Computed values

Cl$_3$Cu$_2$ in R$\bar{3}$c by PET-OMAD-S (machine-learned potential) → E$_f$ -0.50 eV per atom
PtPdAu6 in P4/mmm, -1.2% biaxial strain in the (001) plane by MACE-MPA-0 (machine-learned potential) → volume 17.3 Å3/atom
ordered Cd$_{0.5}$Zn$_{0.5}$Te in P$\bar{4}$m2, ε_[001] = -1.6%, uniaxial by MS2 → electron effective mass 0.09 m_0
Hf$_5$Sr in P2/m, ε_[010] = +0.75%, uniaxial by DFT-r2SCAN → volume 25.3 Å3/atom
B$_6$P in R$\bar{3}$m by DFT-PBEsol → frequency of the lowest Γ-point optical mode (negative values denote imaginary frequencies) 324.2 cm⁻¹, mean clamped-ion dielectric constant 7.626, zero-frequency electronic refractive index (directional average) 2.761, birefringence (n$_e$ − n$_o$) 0.001 [measured: refractive index 2.8 (at 589 nm, in the basal plane, 300 K)]
ordered W$_{0.25}$Mo$_{0.75}$Te$_2$ in P$\bar{6}$m2, ε_[11$\bar{2}$0] = -3%, uniaxial by rVV10 → volume 26.1 Å3/atom
NbO$_4$V in Pmn2$_1$ by r²SCAN+rVV10 → net magnetic moment μ 0.33 μ_B/atom
GeMoSi$_3$W in P4mm, (001)-plane biaxial strain: +1.2% by DFT-PBE → a 3.293 Å, length of lattice vector c 15.89 Å, theoretical density 8.416 g/cm³, mean NN distance 2.613 Å, shortest Si–neighbor distance in the first coordination shell 2.575 Å, distance from Si to its farthest first-shell neighbor 2.759 Å
wurtzite InN, shear strain of +2.4% between the [0001] and [1$\bar{1}$00] directions by DFT-PBEsol (remark: without LO-TO splitting) → highest Γ-point phonon frequency 560 cm⁻¹ [measured: InN (F-43m): highest zone-centre phonon 457 cm⁻¹ (film, Raman scattering)]
C$_5$PbSi$_4$ in R3m, (0001)-plane biaxial strain: -1.2% by PBE+D3 → volume 11.5 Å3/atom
BeMg3O4 in P3m1 by DFT-PBEsol → theoretical density 2.832 g/cm³, mean NN distance 1.840 Å, a 3.161 Å, length of lattice vector c 9.891 Å, average nearest-neighbor distance at the 4-coordinate Mg site 1.945 Å
Mn2SeTe in R3m by TPSS (remark: not the ground state) → mean Fermi velocity ⟨v$_F$⟩ 1.617 10⁵ m/s, highest spin magnetic moment among all atomic sites 4.447 μ_B
Cd$_2$MgSe$_4$Zn in I$\bar{4}$ by WC (remark: doubtful: it includes the strain energy of another functional's geometry) → E$_f$ -0.74 eV per atom
CrGeTe$_3$, ultrathin sheet by DFT-r2SCAN → net magnetic moment μ 0.60 μ_B/atom
CoMo$_2$Ru$_3$ in Cm, ε_[010] = +1.6%, uniaxial by DFT-PBE → volume 14.0 Å3/atom
Ca2LaRuO6 in R-3, using the Sr2LaRuO6 cell parameters by DFT-r2SCAN → highest spin magnetic moment among all atomic sites 2.123 μ_B
Ge$_2$SiZr in P3m1 by PET-OMAD-S (machine-learned potential) → frequency of the lowest Γ-point optical mode (negative values denote imaginary frequencies) -29.42 cm⁻¹
ClGa$_2$P in Pmn2$_1$ by PBE+D3 → theoretical minimum direct band gap 0.603 eV
GaInS$_3$ in R$\bar{3}$ by MACE-MPA-0 (machine-learned potential) → C$_{44}$ 15.70 GPa, VRH Poisson's ratio 0.376, longitudinal sound speed in the polycrystalline material 4.885 km/s, transverse elastic wave velocity in the polycrystal 2.180 km/s, elastic Debye temperature θ$_D$ 266.9 K
K2TaNbO6 in Pm by DFT-PBEsol → a 4.007 Å, unit cell dimension b 3.980 Å, length of lattice vector c 7.990 Å, theoretical density 5.839 g/cm³, mean NN distance 2.108 Å, conventional unit cell angle β 90.05 deg
CaO$_6$SnSrTi in I$\bar{4}$, (100)-plane biaxial strain: -0.5% by DFT (LDA) (remark: doubtful) → electron effective mass 0.65 m_0
ordered PtGe$_{0.125}$Si$_{0.875}$ in Pm by DFT-PBEsol → E$_f$ -0.71 eV per atom
GeN$_4$Si$_2$ in Pm by DFT-PBEsol → electron effective mass 0.42 m_0
zincblende AlP, (110)-plane biaxial strain: -0.8% by DFT-PBE (remark: doubtful) → electron effective mass 0.34 m_0
Al$_2$AsCTl in P4mm, at the lattice parameters of TlAl$_2$CP by DFT-PBE (remark: doubtful) → N(E) within ~0.2 eV of E$_F$ 0.112 states/eV per atom
ordered Sn$_{0.5}$Ge$_{0.5}$Te in P4/nmm by WC (remark: doubtful: it includes the strain energy of another functional's geometry) → E$_f$ 0.06 eV per atom
Hf3TiSi8 in C222, +3% biaxial strain in the (001) plane by DFT-PBE → volume 16.5 Å3/atom
B$_2$FeNi in Pmn2$_1$ by DFT-PBEsol → volume 7.7 Å3/atom
AlNO$_4$ in I$\bar{4}$ by DFT-r2SCAN (remark: doubtful: it includes the strain energy of another functional's geometry) → energy relative to the P3121 phase -37.08 meV atom⁻¹
Al$_2$LaLuO$_6$ in P$\bar{3}$m1 by MACE-MPA-0 (machine-learned potential) → frequency of the lowest Γ-point optical mode (negative values denote imaginary frequencies) 84.61 cm⁻¹
BKLi$_2$N$_2$ in I4/mmm, (110)-plane biaxial strain: +1% by DFT (LDA) → strain energy 0.927 meV atom⁻¹, mean in-plane stress (negative in compression) 1.579 GPa
AgAl in P$\bar{6}$m2, ε_[0001] = +1.6%, uniaxial by DFT-PBE (remark: without LO-TO splitting) → highest Γ-point phonon frequency 238 cm⁻¹